Simulation summary

Calculations on CuAlCOCl4 in P-1 with MACE-MPA-0+D3(BJ) (machine-learned potential) (remark: doubtful) yield a mean atomic volume of 24.6 Å³/atom. In the lab, it shows a volume of 24.41 Å³/atom (298 K, diffraction).
Calculations on Hg2AsI2 in P-1 with rVV10 yield a mean atomic volume of 34.3 Å³/atom.